DFT results

orthorhombic FeCoNi(001) surface [Pnma, no. 62], 3.7 Å slab | HSE06 hybrid DFT | workfunction: 3.67 eV
tetragonal ordered NbW0.8Mo0.2(101) surface [P4/mmm, no. 123], 9.4 Å slab | HSE06 hybrid DFT | workfunction: 3.88 eV
D019 MoCo3 [P63/mmc] | DFT (PBEsol) | V/N: 11.1 Å³ per atom [lab value: volume = 11.69 Å³/atom (diffraction)]
cubic CrIr3(111) surface [Pm-3m, no. 221], 4.4 Å slab | BLYP (remark: doubtful) | spin polarization near the Fermi level: 23.25 %
TiO2 [P63/mmc] | DFT-LDA (remark: doubtful: it includes the strain energy of another functional's geometry) | formation enthalpy: -3.25 eV atom⁻¹ [lab value: TiO2 (phase not stated): formation enthalpy = -912 kJ/mol (rhombic form)]
Zr3Al2O [P4132], N substituting for O, 1 in 4 | DFT (PBEsol) | electronic density of states near the Fermi level (within about 0.4 eV): 0.561 states/eV per atom
monoclinic LaCu2F6(110) surface [C2/m, no. 12], 7.4 Å slab | HISS | net magnetic moment μ: 0.11 μ_B/atom
TaNbWMo [P4mm], (110) surface, 11.3 Å film | TM | workfunction: 4.69 eV
orthorhombic SiN (silicon mononitride) [Pnnm, no. 58] | DD-PBE0 | theoretical E_gap: 2.92 eV
monoclinic Sc3Cd2InO8 [Cm, no. 8] | r2SCAN+D3(BJ) | average ε∞: 4.348 | long-wavelength refractive index n∞ averaged over polarisation directions: 2.085
monoclinic K2InGaS4 [Pc, no. 7] | MACE-MPA-0 (machine-learned potential) | K0: 26 GPa
tetragonal Ti8In [I4/mmm, no. 139] | MACE-MPA-0 (machine-learned potential) | K0: 114 GPa
rhombohedral CaSnO3 (calcium metastannate) [R-3, no. 148] | vdW-DF3-opt2 | V/N: 13.5 Å³ per atom [lab value: volume = 13.29 Å³/atom (diffraction)]
orthorhombic TaNb2Mo3 [Cmm2, no. 35], substitutional vanadium impurity at the tantalum site, 1 in every 4 substituted | r2SCAN meta-GGA | electronic density of states near the Fermi level (within about 0.4 eV): 0.723 states/eV per atom
Rh3Sn4 [C2/m], (100) surface, 6.3 Å film | HSE06 hybrid DFT (remark: doubtful) | workfunction: 4.23 eV
rhombohedral Mg2TiIn3S8 [R-3m, no. 166], Va(S)^{×} (next to 3 In and 1 Mg), 28 atoms per supercell | DFT (PBEsol) | electronic density of states near the Fermi level (within about 0.4 eV): 0.248 states/eV per atom | spin polarization near the Fermi level: 49.26 % | total spin moment per cell: 1.933 μ_B | highest spin magnetic moment among all atomic sites: 0.637 μ_B
cubic RaF2 (radium difluoride) [Fm-3m, no. 225], (110)-oriented surface, 11.2 Å slab | TASK | VBM depth below vacuum: 6.34 eV
La3Co2In4 [P3], neutral La-on-Co antisite (6-fold site), 27-atom cell | r2SCAN meta-GGA | electronic density of states near the Fermi level (within about 0.4 eV): 0.747 states/eV per atom
trigonal Ba3BiAsS8 [P3m1, no. 156] | HSE06 hybrid DFT | D_calc: 4.250 g cm⁻³ | average nearest-neighbor distance ⟨dNN⟩: 2.471 Å | a-axis lattice constant: 6.924 Å | cell length c: 8.962 Å | As–neighbour distance averaged over the 4 closest atoms: 2.156 Å | Bi–neighbour distance averaged over the 4 closest atoms: 2.392 Å
LaPt4Ge12 [Im-3] | HISS | electronic density of states near the Fermi level (within about 0.4 eV): 0.389 states/eV per atom
tetragonal WPt3Cu2 [P4/mmm, no. 123] | DFT (PBEsol) | formation enthalpy: -0.22 eV atom⁻¹
perovskite LuGaO3 [Pnma], (001) surface, 10.3 Å film | HSE12s+SOC (remark: doubtful: it includes the strain energy of another functional's geometry) | surface energy γ: 1.61 J m⁻²
monoclinic BaAu3Ge [C2/m, no. 12], Ag(Au) (4-fold site), 1 in every 18 substituted | r2SCAN meta-GGA | substitutional energy: 0.27 eV
cubic PtZnIn(110) surface [F-43m, no. 216], 8.7 Å slab | r2SCAN meta-GGA | theoretical E_gap: 0.00 eV
hexagonal LaRhP [P63/mmc, no. 194] | r2SCAN meta-GGA | theoretical E_gap: 0.00 eV [lab value: LaRhP (I41md): band gap = 0 eV (a metal, no gap)]
Cd2Zn3Hg3S2Te6 [C2] | Stillinger-Weber (force field) | S-wave velocity of the polycrystalline material: 1.782 km/s | θD^el: 192.9 K
monoclinic In8Te2Se3S3 [Cm, no. 8] | SevenNet-l3i5+D3(BJ) (machine-learned potential) | softest optical mode frequency at q = 0 (negative if unstable): 27.51 cm⁻¹
M'-type gadolinium orthotantalate, C(O) (4-fold site), 1 in every 16 substituted | DFT (PBEsol) | a-axis lattice constant: 5.049 Å | b-axis length: 5.511 Å | cell length c: 5.471 Å | mean shortest interatomic distance from the doping site: 1.579 Å | volumetric strain based on volume per atom: 1.301 %
cubic Nb6PtAl [Pm-3, no. 200], Pt(Nb)^{×}, 32-atom simulation cell, with respect to the elemental phases | PET-MAD-S 1.6 (machine-learned potential) | ΔEf: -0.92 eV
tetragonal SrGa6(101) surface [P4/nbm, no. 125], 11.9 Å slab | DFT (PBEsol) (remark: doubtful: the cells may differ in a second way, such as a distortion that only some of them made, so their differences needn't come from the stated change) | workfunction: 3.60 eV
KNbO3 [R-3] | HSEsol | theoretical E_gap: 5.45 eV
spinel GeCu2O4 [I41/amd, no. 141], Zn(Cu), 1 in every 8 substituted | HSE06 hybrid DFT (remark: not the ground state) | a-axis lattice constant: 5.599 Å | cell length c: 9.574 Å | ⟨dNN⟩ (dopant site, 4-fold coordination): 2.003 Å | volumetric strain based on volume per atom: -1.858 %